Simulation summary

BaTiPt (P4/nmm), Ag substituting for Pt, 1 in 8 | PET-OMat-S (machine-learned potential) (remark: doubtful: it relaxed to a cell whose proportions differ from the given one's by over 8%) | substitution energy 2.4 eV
Ag4Mg5Zn (110) surface (#123), 9.4 Å thick | PBEsol (remark: doubtful) | vacuum work function 4.0 eV
Ba2O6ScTi (#225) | MACE-MPA-0 (machine-learned potential) | average volume per atom 14 Å³ per atom
Y4Sb3S (Cmmm), neutral Y interstitial, 32-atom cell, from the pure elements | HSE06 (remark: doubtful: it includes the strain energy of another functional's geometry) | defect formation enthalpy ΔHf 3.4 eV
AsIn2P (#31), Ge-for-In substitution (next to 4 As), 1 of 16 replaced | r2SCAN | lattice parameter a 4.237 Å | length of lattice vector b 17.11 Å | c-axis lattice parameter 5.961 Å | doped-site bond distance d_avg, averaged over the 4 nearest neighbours 2.515 Å | per-atom volume change ΔV/V0 -0.265 %
AgInSrZn2 (#5), Au-for-Ag substitution, 1 of 5 replaced | r2SCAN+SOC | electronic density of states near the Fermi level (within about 0.4 eV) 0.469 states/eV per atom
Ge4SSe3, B-for-Ge substitution (site 3 of 4) in a sheet, 1 of 16 replaced | HSE06 | ionization energy 3.5 eV
Hg2SeTe (#156), I-for-Te substitution (site 1 of 3), 1 of 9 replaced | r2SCAN+D3(BJ) (remark: doubtful: it includes the strain energy of another functional's geometry) | substitution energy -0.2 eV
Ag5Cu4 (10-11) surface (#164), 9.5 Å thick | GAM (remark: doubtful: it includes the strain energy of another functional's geometry) | E_surf 0.8 J/m^2
CeScSi (#139) | r2SCAN (remark: doubtful: the cell isn't fully relaxed) | electronic density of states near the Fermi level (within about 0.2 eV) 1.402 states/eV per atom | near-EF spin polarization 78.55 % | largest single-site spin moment (m_max) 1.124 μ_B [experiment: CeScSi (P-1): ordered moment = 1.51 μB (for Ce, 1.5 K, neutron powder diffraction)]
Au4Ti (#12) | LDA | electronic density of states near the Fermi level (within about 0.4 eV) 0.724 states/eV per atom
Cd2Hg2SeTe3 (Pmm2), Cu substituting for Hg, 1 in 8 | PBEsol | substitution energy 0.5 eV
Fe3Ga (#223), neutral Fe antisite on the Ga site, Ga-rich limit, 32-atom supercell | vdW-DF2 (remark: doubtful: it includes the strain energy of another functional's geometry) | defect formation enthalpy ΔHf -0.1 eV
AuO3Sc (#65) | PBEsol | calculated largest spacing between adjacent energy levels near the Fermi level 0.774 eV | calculated HOMO-LUMO energy gap ΔEHL 0.774 eV
YZr4N4 (I4/m) | mBEEF (remark: doubtful: it includes the strain energy of another functional's geometry) | formation energy per atom -1.7 eV/atom
SbSc5Se4 (#12), S-for-Se substitution (site 1 of 2), 1 of 12 replaced | HSE06 | substitution energy -0.5 eV
Nb3Si2 (#127), Ir-for-Nb substitution (6-fold site), with 16.7% iridium | optB88-vdW (remark: doubtful: the average over energy may be far from the value at the Fermi level itself, and can even change the other way) | electronic density of states near the Fermi level (within about 0.4 eV) 0.641 states/eV per atom
Cu4Ni4Sr3 (#121), Au-for-Cu substitution, 1 of 12 replaced | r2SCAN | electronic density of states near the Fermi level (within about 0.4 eV) 0.764 states/eV per atom
Al2AsB2N3 (010) surface (#8), 4.0 Å thick | optB88-vdW (remark: doubtful: a label or description may not fit the structure that was computed) | ionization energy 4.6 eV
CrGeO4 (I41md) | r2SCAN | incompressibility 260 GPa
CuIr2Pd (#22) | mBEEF (remark: doubtful) | mixing enthalpy with respect to I41/amd IrCu and I41/amd IrPd -36.26 meV per atom
GaInSe2 (#156), free-standing 2D crystal, 1 monolayer | vdW-DF-cx | calculated VBM–CBM gap 1.6 eV
Ni4Zn (100) surface (#87), 8.3 Å thick | PBEsol+DMFT | maximum long-time d-shell magnetic moment in the paramagnetic phase 0.650 μ_B | max. instantaneous d moment 1.019 μ_B | quasiparticle mass renormalisation 2.713
Nb6NiCu (I4/mmm), (100) surface, 6.9 Å film | r2SCAN | E_surf 2.2 J/m^2